ullmannite-type IrSbS: theory against experiment

Density. Calculations give 10.37 g/cm³ with r²SCAN+D4, 10.12 g/cm³ with DFT (PBE), 10.26 g/cm³ with vdW-DF3-opt2, 10.26 g/cm³ with DFT (r2SCAN), 10.45 g/cm³ with hybrid DFT (HSE06) and 10.37 g/cm³ with r²SCAN+rVV10. Experiment gives 10.5 g/cm³ (tolovkite, calculated from X-ray cell) and 10.45 g/cm³ (pyrite type, 298 K, ordered, X-ray density).

Lattice constant a. Calculations give 6.073 Å with DFT (r2SCAN) and 6.035 Å with hybrid DFT (HSE06). Experiment gives 6.036 Å (pyrite type, 298 K, ordered), 6.027 Å (X-ray diffraction) and 6.025 Å (experimental cell quoted from the ICSD).